Calculated properties

formula & symmetry & case & observed & method & remark & result \\
\hline
Bi2InSbTe6 & - & neutral Bi vacancy (site 1 of 2) in a sheet, 20-atom cell, from the pure elements & - & DFT (PBE) & - & formation enthalpy 1.87 eV \\
Ga2NAs & R3m & (11-20) surface, 5.4 Å film & - & DFT-LDA & - & E_vac − E_CBM 4.75 eV \\
S5SeTh2 & Pm & freestanding sheet, 1 ML & - & r²SCAN+rVV10 & doubtful & average electron effective mass 0.39 m₀ \\
Ga2N3Sc & Cm & - & - & r²SCAN+D3(BJ) & - & G_VRH 73.53 GPa; VRH Young's modulus 193.6 GPa; largest normal-mode wavenumber at the simulation cell's Brillouin-zone center 724.4 cm-1; VRH Poisson's ratio 0.317; speed of sound (longitudinal, polycrystalline) 7.316 km/s; polycrystalline transverse sound velocity 3.790 km/s \\
(11-20) AlN2Sc surface & P3m1 & 6.7 Å thin film & - & DFT (PBE) & - & IP 4.20 eV \\
ClLi4P & R-3m & - & - & DFT (PBE) & doubtful & average ε∞ 4.564 \\
Pd2Pt2STe7 & P3m1 & far configuration & - & DFT (PBE) & - & near-Fermi-level density of states (DOS, window half-width ≈ 0.4 eV) 0.456 states/eV per atom; pair interaction energy (negative = attractive) -0.097 eV \\
Sb2SeTe2 & R3m & neutral Se-site vacancy, pure-element reservoirs, 35-atom supercell & - & MACE-MPA-0+D3(BJ) (machine-learned potential) & - & formation enthalpy 1.32 eV \\
Ba2O6TiZr & P4mm & neutral O-site vacancy (next to 1 Ti), cell size N_atoms = 30 & - & WC & doubtful: the moment doesn't fit the electron count, so bands are partly filled on this k-mesh & net spin magnetic moment per cell 1.765 Bohr magnetons; highest spin magnetic moment among all atomic sites 0.351 Bohr magnetons \\
(11-20) AlGa3InP5 surface & R3m & 7.8 Å thin film & - & DFT-LDA & - & E_vac − E_CBM 4.37 eV \\
Ba3CaK2Sr2 & R3m & - & - & PET-OMAD-S (machine-learned potential) & - & C44 3.46 GPa; largest normal-mode wavenumber at the simulation cell's Brillouin-zone center 110.3 cm-1; mixing energy relative to K2Ba3Sr3 and K2Ba3Ca3 in the R3m structure 8.996 meV atom⁻¹ \\
B6P4SbAs & C222 & - & - & GW (G0W0 from PBE) & - & theoretical VBM–CBM gap 1.40 eV \\
NbO5Ta & C2/m & - & - & DFT (PBE) & doubtful: it includes the strain energy of another functional's geometry & mixing energy relative to Ta2O5 and Nb2O5 in the Cmmm structure -0.287 meV atom⁻¹ \\
(1 0 0) HfNi4W surface & C2/m & 3.9 Å thin film & - & DFT (PBE) & - & theoretical VBM–CBM gap 0.00 eV \\
CuO & P63mc & (10-10) surface, 5.4 Å film & CuO (C2/c): work function = 5.34 eV (photoelectric threshold of semiconductor, surface possibly not fully clean) & DFT-LDA & - & work function 6.00 eV \\
ScInN2 & R-3m & - & - & PET-OMat-S (machine-learned potential) & - & C44 74.38 GPa \\
Al3GaO6 & R3 & Pb at the Al position (site 2 of 3), 1/12 substitution & - & PBEsol+D3(BJ) & - & net spin magnetic moment per cell 0.952 Bohr magnetons; highest spin magnetic moment among all atomic sites 0.236 Bohr magnetons \\
AgGaO2 (silver gallium oxide) & P3m1 & - & AgGaO2 (3-layer polytype, R-3m): highest zone-centre phonon = 674 cm⁻¹ (powder, Raman) & DFT-LDA & without LO-TO splitting & highest Γ-point phonon frequency 747 cm-1 \\
(1 0 0) AlAs5Ga4 surface & I-4 & 18.2 Å thin film & - & PBE0@PBE & - & E_vac − E_CBM 3.10 eV \\
CGeSiSn & P63mc & Ga at the Ge position, 1/8 substitution & - & DFT (PBEsol) & - & substitution energy 0.22 eV \\
CoNiSi4 & Pmmn & neutral interstitial N atom, pure-element reservoirs, 24-atom supercell & - & DFT-LDA & doubtful: it includes the strain energy of another functional's geometry & formation enthalpy 0.98 eV \\
double perovskite cesium silver antimony chloride & Fm-3m & - & - & DFT (PBE) & - & average ε∞ 4.315; zero-frequency electronic refractive index (directional average) 2.077; optical anisotropy Δn (ne − no) 0.000 \\
HfSSe & C2/m & - & - & r²SCAN+D3(BJ) & - & cell length a 13.66 Å; unit-cell edge length b 3.681 Å; unit cell dimension c 6.368 Å; mass density 6.732 g/cm3; ⟨dNN⟩ 2.576 Å; interaxial angle β in the conventional cell 116.9 degrees \\
NbPSe & Immm & - & - & DFT-LDA & doubtful: it includes the strain energy of another functional's geometry & formation energy per atom -0.83 eV/atom \\
SiGe & P63mc & - & Si0.5Ge0.5 (alloy, amorphous): optical gap = 1.45 eV (film, hydrogenated a-Si,Ge:H, about 50 at.% Ge, glow discharge, Tauc plot) & WC & - & theoretical largest spacing between adjacent energy levels near the Fermi level 0.214 eV; theoretical HOMO-LUMO energy gap ΔEHL 0.214 eV \\
Ta2O5 (tantalum pentoxide) & Cmmm & (0 1 0)-oriented surface, 19.5 Å thin film & bulk Ta2O5 (phase not stated): band gap = 3.9 eV & r2SCAN meta-GGA & - & theoretical VBM–CBM gap 1.38 eV \\
CoNiAs2 & P-3m1 & - & - & DFT (PBE) & - & near-Fermi-level density of states (DOS, window half-width ≈ 0.2 eV) 0.685 states/eV per atom; Fermi velocity averaged over the Fermi surface 4.395 10⁵ m/s \\
GeSi3TaW & Amm2 & - & - & DFT (PBEsol) & - & cell volume per atom 14.3 A^3/atom \\
CrB-type niobium monoboride & Cmcm & - & - & r²SCAN+SOC & - & near-Fermi-level density of states (DOS, window half-width ≈ 0.4 eV) 0.220 states/eV per atom \\
(0 1 0) pseudobrookite-type magnesium dititanate surface & - & 9.8 Å thin film & - & TPSS & doubtful: it includes the strain energy of another functional's geometry & surface energy per unit area 1.22 J m⁻² \\
GeHf2 & - & (101)-oriented film, ~8 Å thick & - & DFT (PBEsol) & - & cell length a 5.331 Å; unit-cell edge length b 5.331 Å; ⟨dNN⟩ 2.742 Å; z_max − z_min of the atomic positions 6.569 Å \\
Ga4P2SbAs & I-4 & - & - & HSE06@PBE & - & theoretical VBM–CBM gap 1.44 eV \\